First-principles data

Ti4PdZnGa10 (Pmmm)
functional: DFT (r2SCAN)
compression modulus: 117 GPa

cubic Bi2CdSe4 (Fd-3m)
functional: r²SCAN+rVV10
compression modulus: 56 GPa

Bi3GeVMoO12 (Cc)
functional: DFT (r2SCAN)
compression modulus: 113 GPa

tetragonal Ag2O(SO4)2 (I41md)
functional: DFT (r2SCAN)
compression modulus: 18 GPa

tetragonal TlAgTe2 (P4/nmm)
functional: r²SCAN+rVV10
compression modulus: 35 GPa

rhombohedral Mg3SnMo6O16 (R-3m)
functional: DFT (r2SCAN)
compression modulus: 134 GPa

orthorhombic Mn2Fe3Si3 (Cmcm)
functional: DFT (r2SCAN)
compression modulus: 164 GPa

rhombohedral SrB2S4 (R-3)
functional: DFT (r2SCAN)
compression modulus: 29 GPa

tetragonal HgZn4Te5 (I-4)
functional: DFT (r2SCAN)
compression modulus: 48 GPa

tetragonal HfPt6Ag (P4/mmm)
functional: DFT (r2SCAN)
compression modulus: 230 GPa

Tl2OsO5 (P63/m)
functional: DFT (PBEsol)
compression modulus: 27 GPa

BaSc3InO2 (P4/nmm)
functional: DFT (r2SCAN)
compression modulus: 43 GPa

hexagonal Ni8In3GaTaTe8 (P63/mmc)
functional: r²SCAN+rVV10
compression modulus: 81 GPa

orthorhombic HfZr2O6 (Pbca)
functional: DFT (r2SCAN)
compression modulus: 214 GPa

cubic MgTaIrZn (F-43m)
functional: DFT (r2SCAN)
compression modulus: 178 GPa

tetragonal Nb2In4Al (P4/mbm)
functional: DFT (r2SCAN)
compression modulus: 104 GPa

tetragonal Ni3Be2 (I4/mmm)
functional: DFT (r2SCAN)
compression modulus: 205 GPa

triclinic GdY6ScSi8O28 (P1)
functional: DFT (r2SCAN)
compression modulus: 115 GPa

tetragonal Ta3Fe5Be2 (P4/mbm)
functional: DFT (r2SCAN)
compression modulus: 161 GPa

rhombohedral Ni2PtCu2Al5 (R-3m)
functional: DFT (r2SCAN)
compression modulus: 162 GPa

orthorhombic BaCuInS3 (Pna21)
functional: r²SCAN+rVV10
compression modulus: 51 GPa

hexagonal SrIr2 (P63/mmc)
functional: DFT (r2SCAN)
compression modulus: 162 GPa
measured: SrIr2 (cubic Laves phase C15 (MgCu2 type), Fd-3m): bulk modulus = 148.7 GPa

monoclinic GaNbO4 (gallium orthoniobate) (C2/m)
functional: DFT (r2SCAN)
compression modulus: 188 GPa

tetragonal Sr3PbSe4 (I4/mmm)
functional: r²SCAN+rVV10
compression modulus: 49 GPa